Calculated properties

orthorhombic BeSiN2 in Pna21 | LAK | c33 542 GPa | c44 174 GPa | c66 203 GPa
rock-salt NaCl in Fm-3m, on the r2SCAN structure | HSE | calculated E_g 6.55 eV [expt.: band gap = 8.8 eV (cubic)]
CeTl2P2S7 in P21/c | LDA | net magnetic moment μ 0.08 μB/atom
seligmannite (CuPbAsS3) | r²SCANh | calculated minimum direct band gap 1.69 eV [expt.: band gap = 1.31 eV (orthorhombic)]
CdI2-type TiCl2 in P-3m1 | SCAN | ΔE_f -1.82 eV per atom [expt.: formation enthalpy = -123 kcal/mol (298 K)]
AlN (aluminium nitride) in F-43m | GGA-PBEsol | highest Γ phonon frequency (with NAC) 881 cm⁻¹ | ω_LO(q → 0) 881 cm⁻¹ [expt.: zone-centre LO phonon = 902 cm⁻¹ (zincblende)]
pyrite-type OsS2 in Pa-3 | optB86b-vdW | mean atomic volume 15.0 A^3/atom [expt.: volume = 14.79 Å³/atom (diffraction)]
PbVO5SeF in Pbca | vdW-DF3-opt2 | cell parameter a 8.145 Å | b 12.936 Å | cell parameter along the c axis 9.820 Å [expt.: a = 8.147, b = 13.026, c = 9.812 Å (293 K, diffraction, on the paper's own axes)]
tetragonal Na3SbS4 in P-421c | LDA | mean atomic volume 21.4 A^3/atom [expt.: volume = 23.39 Å³/atom (diffraction)]
K2SO4 in Pnma | LAK | cell parameter a 7.397 Å | b 5.699 Å | cell parameter along the c axis 9.960 Å [expt.: a = 7.478, b = 5.77, c = 10.071 Å (296 K, diffraction, on the paper's own axes)]
hcp Hf in P63/mmc | rVV10 | isotropic modulus of rigidity 56.3 GPa | E (polycrystalline average) 145 GPa | isotropic transverse contraction ratio 0.284 | c11 186 GPa | c12 74.6 GPa | c13 70.9 GPa [expt.: shear modulus = 54.2 GPa (hcp, 293 K), Young's modulus = 138 GPa (hexagonal, 298 K), Poisson's ratio = 0.281 (single crystal, Hill average of measured single-crystal constants), C11 = 181.1 GPa (hexagonal, single crystal, 293 K), C12 = 74.5 GPa (single crystal), C13 = 66.1 GPa (α, hcp, single crystal, 298 K, adiabatic)]
CuAl2-type dimanganese boride | optB86b-vdW | ΔE_f -0.44 eV per atom [expt.: formation enthalpy = -91.6 kJ/mol (tetragonal, 298 K)]